B3LYP predicts that rock-salt europium selenide (remark: without LO-TO splitting) has a highest phonon wavenumber at q = 0 (without LO–TO splitting) of 110 cm⁻¹. Experimentally, it has a zone-centre TO phonon of 134 cm⁻¹ (cubic, 2 K, IR measurement).
B3LYP predicts that galena (PbS) (Fm-3m) (remark: negative for an imaginary frequency, so the structure is unstable in this method; without LO-TO splitting) has a highest phonon wavenumber at q = 0 (without LO–TO splitting) of -55 cm⁻¹. Measurements on it find a highest zone-centre phonon of 65.04 cm⁻¹ (300 K, zone-centre TO phonon).
optB88-vdW predicts that Ba3V2O8 (R-3m) (remark: without LO-TO splitting) has a highest phonon wavenumber at q = 0 (without LO–TO splitting) of 846 cm⁻¹.
RPBE predicts that antimonselite (antimony selenide) (remark: it relaxed far from the starting structure; without LO-TO splitting) has a highest phonon wavenumber at q = 0 (without LO–TO splitting) of 228 cm⁻¹. Measurements on Sb2Se3 (Pnma) find a highest zone-centre phonon of 213 cm⁻¹ (at 300 K, by Raman spectroscopy, on a single crystal).
SCAN gives zinc-blende aluminum phosphide (#216) (remark: without LO-TO splitting) a highest phonon wavenumber at q = 0 (without LO–TO splitting) of 443 cm⁻¹. As measured, it has a zone-centre TO phonon of 54.6 meV (300 K).
r2SCAN0 gives NaCl (sodium chloride) (remark: without LO-TO splitting) a highest phonon wavenumber at q = 0 (without LO–TO splitting) of 173 cm⁻¹. Measurements on NaCl (Fm-3m) find a highest zone-centre phonon of 164 cm⁻¹ (film, far-infrared transmission).
LDA gives tetragonal barium molybdate (remark: without LO-TO splitting) a highest phonon wavenumber at q = 0 (without LO–TO splitting) of 905 cm⁻¹. In experiments on it, the highest zone-centre phonon is 892 cm⁻¹ (spontaneous Raman).
rVV10 gives cubic barium zirconate (remark: without LO-TO splitting) a highest phonon wavenumber at q = 0 (without LO–TO splitting) of 491 cm⁻¹. As measured, it has a highest zone-centre phonon of 516 cm⁻¹ (cubic perovskite, single crystal, infrared reflectivity with Kramers-Kronig analysis).
PBE+D3 gives AlSb (F-43m) (remark: without LO-TO splitting) a highest phonon wavenumber at q = 0 (without LO–TO splitting) of 316 cm⁻¹. As measured, it has a highest zone-centre phonon of 319 cm⁻¹ (infrared reststrahlen reflectivity).
BEEF-vdW gives rutile manganese(II) fluoride (remark: without LO-TO splitting) a highest phonon wavenumber at q = 0 (without LO–TO splitting) of 437 cm⁻¹. Experimentally, MnF2 (P42/mnm) has a highest zone-centre phonon of 480.5 cm⁻¹ (rutile, antiferromagnetic, 5 K, Raman scattering).
OFR2 gives titanium aluminum carbide 312 MAX phase (remark: without LO-TO splitting) a highest phonon wavenumber at q = 0 (without LO–TO splitting) of 667 cm⁻¹. In the lab, it shows a highest zone-centre phonon of 663 cm⁻¹ (by Raman scattering).
AM05 predicts that zinc-blende CdTe (F-43m) (remark: without LO-TO splitting) has a highest phonon wavenumber at q = 0 (without LO–TO splitting) of 137 cm⁻¹. Experimentally, CdTe (F-43m) has a highest zone-centre phonon of 141 cm⁻¹ (Raman scattering).